Calculated properties

Q: What does PBEsol give for Zn2NCl (Pna21)?
A: The computed band gap is 2.09 eV.
When it is measured, the band gap is 3.21 eV.

Q: What does PBEsol give for K2Sn2O3 (#166)?
A: The energy of formation is -1.48 eV per atom.

Q: What does RPBE+D3 give for a (11-20)-oriented ordered Mg0.5Cd0.5S0.5Se0.5 surface (#156) (t_film = 12.5 Å) (remark: doubtful: it includes the strain energy of another functional's geometry)?
A: The surface energy is 0.51 J/m².

Q: What does PBEsol give for Ti2WVO8 (#8)?
A: The net moment is 0.19 μB per atom.

Q: What does PBE give for Co2Cu (#10)?
A: The net moment is 1.10 μB per atom.

Task: estimate the LDA result for P substituting for S in beta-NaS (P63/mmc) (1 in 16) (remark: doubtful: it includes the strain energy of another functional's geometry).
Answer: substitution energy 1.93 eV

Q: What does PBEsol give for NiCuZn2 (#47)?
A: The lattice constant a is 2.638 Å, the lattice constant b is 3.404 Å, the lattice constant c is 5.292 Å, the density is 8.840 g/cm³, the mean distance to the nearest neighbour is 2.518 Å and the shortest distance between two atoms is 2.509 Å.

Q: What does PBE give for neutral sulfur on the molybdenum site (S_Mo) in a sheet of MoW2S6 (pure-element reservoirs, 36-atom supercell)?
A: The defect formation energy is 6.20 eV.

Q: What does PBE give for a (010)-oriented ordered Mg0.75Zn0.25O surface (#12) (t_film = 4.5 Å)?
A: The electron affinity is 3.72 eV.

Task: estimate the r2SCAN+rVV10 result for a freestanding sheet of ordered W0.5Mo0.5S2 (#8) (2L) (remark: doubtful).
Answer: electron affinity 4.24 eV

Q: What does LDA give for a (11-20)-oriented hexagonal MoP surface (t_film = 8.0 Å)?
A: The work function is 4.77 eV.

Task: estimate the PBE0@PBE result for MgZn2SeTe2 (#44).
Answer: computed band gap 2.78 eV

Q: What does LDA give for a (101)-oriented TiBrCl surface (#129) (t_film = 10.8 Å)?
A: The mean distance to the nearest neighbour is 2.596 Å, the distance between the film's outermost nuclei is 9.566 Å and the shortest distance between two atoms is 2.524 Å.

Q: What does rev-vdW-DF2 give for a freestanding sheet of FeSe (#129) (2L) (remark: doubtful)?
A: The cleavage energy is 0.39 J/m².

Task: estimate the SevenNet-0 (machine-learned potential) result for MgCd2Zn3O6 (R3).
Answer: bulk modulus 112 GPa

Q: What does SCAN give for strontium substituting for sodium (Sr_Na) in NaCrO2 (#12) (site fraction 1/8)?
A: The computed widest gap near the Fermi level is 2.587 eV and the computed gap between filled and empty levels is 0.000 eV.

Task: estimate the SevenNet-0 (machine-learned potential) result for SrRuO3 (#140).
Answer: volume 12.5 Å³ per atom
Experiment gives SrRuO3 (Pnma) a volume of 12.08 Å³/atom (diffraction).

Q: What does PET-OMat-S (machine-learned potential) give for HfGeW2O10 (#25) (remark: doubtful: the cell and its end members may not have kept one structure)?
A: The energy of mixing from HfWO5 and GeWO5 in the Pmma structure is -8.189 meV/atom.

Task: estimate the PBEsol result for a (010)-oriented Ge2BiSbTe5 surface (#8) (t_film = 9.2 Å) (remark: doubtful: it includes the strain energy of another functional's geometry).
Answer: surface energy 0.30 J/m²

Task: estimate the CHGNet 0.3.0 (machine-learned potential) result for a (001)-oriented TaSi2 surface (#139) (t_film = 4.1 Å).
Answer: surface energy 0.82 J/m²

Task: estimate the LDA result for CsSbO3 (#221).
Answer: volume 13.6 Å³ per atom

Task: estimate the PBE+D3(BJ) result for a neutral S-on-W antisite (site 1 of 2) in SnW2MoS8 (P3m1) (36-atom cell).
Answer: mean outward shift of the defect site's first shell of neighbours 0.066 Å and largest shift of a host atom 0.117 Å

Q: What does r2SCAN give for a neutral vacancy on the chlorine sublattice (V_Cl) (4-fold site) in Ba2BiSbO4Cl2 (#38) (30-atom supercell)?
A: The computed widest gap near the Fermi level is 2.177 eV and the computed gap between filled and empty levels is 0.572 eV.

Task: estimate the PBE result for VNbO4 (F222).
Answer: net moment 0.31 μB per atom

Q: What does PBE+D3(BJ) give for a (010)-oriented ordered Cd0.75Zn0.25O surface (#12) (t_film = 4.9 Å) (remark: doubtful: it includes the strain energy of another functional's geometry)?
A: The surface energy is 1.32 J/m².

Task: estimate the PBE result for FeCo2Se4 (C2/m).
Answer: energy of formation -0.27 eV per atom

Q: What does PBEsol give for oxygen substituting for nitrogen (O_N) (site 2 of 4) in ordered Ga0.25Al0.75N (#6) (site fraction 1/16) (remark: doubtful: the moment doesn't fit the electron count, so bands are partly filled on this k-mesh)?
A: The computed widest gap near the Fermi level is 2.809 eV and the computed gap between filled and empty levels is 0.000 eV.
Experimentally, Ga0.25Al0.75N (alloy, P63mc) has a band gap of 5.2 eV (film, doped, 295 K, photoluminescence).

Q: What does PBE give for mercury substituting for indium (Hg_In) (site 2 of 2) in In2ScGaO6 (#146) (site fraction 1/8) (remark: doubtful: it includes the strain energy of another functional's geometry)?
A: The substitution energy is 4.58 eV.

Q: What does PET-OMAD-S (machine-learned potential) give for ordered Sn0.5Si0.5 (#186)?
A: The energy of formation is 0.14 eV per atom.

Task: estimate the PBEsol result for HfNi2Si2 (#139).
Answer: density of states within about 0.2 eV of the Fermi level 0.520 states/eV per atom

Q: What does LDA give for Sb4S3Se3 (Pmn21)?
A: The mean electron mass is 0.37 electron masses.

Task: estimate the r2SCAN result for Rh (Fm-3m).
Answer: density of states within about 0.2 eV of the Fermi level 1.271 states/eV per atom and mean Fermi velocity 6.290 10⁵ m/s